According to LDA, TlHCl2 (R-3m) has an atomic volume of 30 A^3/atom.

At the HSEsol level, FeGaGe (F-43m) (remark: doubtful: a missing or small moment may come from starting with too little spin, or none) shows an atomic volume of 14 A^3/atom.

At the r²SCAN+D3(BJ)-ATM level, Sc5AgSe8 (F-43m) shows an atomic volume of 25 A^3/atom.

At the PET-MAD-S 1.6 (machine-learned potential) level, Ga3In2N4Sb (Imm2) shows an atomic volume of 17 A^3/atom.

According to r²SCAN50, ZnGa2Te4 (P-42m) has an atomic volume of 30 A^3/atom.

According to GGA-PBEsol, SrInSn (P63mc) has an atomic volume of 29 A^3/atom.

According to GGA-PBEsol, Ba3SrTa2O9 (P-3m1) has an atomic volume of 15 A^3/atom. When Ba3SrTa2O9 (P63/mmc) is measured, the volume is 16.34 Å³/atom (diffraction).

At the PET-OMat-S (machine-learned potential) level, PtCu3 (R-3m) shows an atomic volume of 13 A^3/atom.